Calculated properties

| compound | symmetry | system | theory | bulk modulus B0 [GPa] | experiment |
|---|---|---|---|---|---|
| ordered Mg0.75Zn0.25Se | Cm, #8 | - | DFT-PBEsol | 51 | - |
| α-tin | Fd-3m, #227 | - | DFT-PBEsol | 42 | bulk modulus 42.6 GPa (α (diamond cubic)) |
| LaPb3 | Pm-3m, #221 | - | DFT-PBEsol | 55 | - |
| AlB2-type vanadium diboride | P6/mmm, #191 | at 5 GPa | PET-OMAD-S (machine-learned potential) | 283 | VB2 (P6/mmm) at ambient pressure: bulk modulus 322 GPa |
| cubic Laves phase LuAl2 | - | - | DFT-r2SCAN | 91 | - |
| ordered LiI0.75Cl0.25 | Pm-3m, #221 | - | DFT-PBE | 21 | - |
| Cu2InGaO4 | R-3m, #166 | - | PET-OMat-S+D3(BJ) (machine-learned potential) | 137 | - |
| AuAlGa | F-43m | 1 + 1 superlattice | DFT-r2SCAN | 109 | - |
| In2NP | R3m, #160 | - | DFT-PBEsol | 86 | - |
| KTaSe3 | Pm-3m, #221 | - | DFT-PBEsol | 73 | - |
| ordered Ge0.25Si0.75 | Fmm2, #42 | +1% [100] uniaxial strain | DFT-PBEsol | 77 | - |
| Al3P2As | Imm2, #44 | - | DFT (LDA) | 84 | - |
| LiMgRhSn | F-43m, #216 | - | DFT-PBEsol | 98 | - |
| TlSbO3 | R-3 | - | DFT-PBEsol | 33 | - |
| wurtzite boron nitride | - | - | DFT-PBEsol | 387 | bulk modulus 375 GPa (synchrotron powder diffraction in a diamond anvil cell to 66 GPa) |
| ordered Ta0.5Nb0.5P | P-6m2, #187 | - | DFT-PBEsol | 208 | - |
| rock-salt CdTe | Fm-3m | - | DFT-PBEsol | 57 | bulk modulus 68.7 GPa (6-coordinate, high-pressure phase) |
| CdZn2Se2Te | P3m1 | - | PET-OMAD-S (machine-learned potential) | 53 | - |
| ordered AgBr0.75Cl0.25 | Pm-3m, #221 | - | DFT-PBEsol | 53 | - |
| ScBi (scandium bismuthide) | Fm-3m, #225 | keeping the ScSb lattice | DFT-PBEsol | 86 | - |
| TiSnC2 | P-4m2, #115 | - | PET-MAD-S 1.6 (machine-learned potential) | 147 | - |
| t-lanthanum vanadate | - | - | PET-OMAD-S (machine-learned potential) | 60 | LaVO4 (I41/amd): bulk modulus 93 GPa (nanostructure, high-pressure XRD) |
| rock-salt titanium monocarbide | - | - | DFT-PBEsol | 267 | bulk modulus 242 GPa (NaCl structure, from elastic constants) |
| rock-salt scandium arsenide | Fm-3m, #225 | - | DFT-r2SCAN | 92 | - |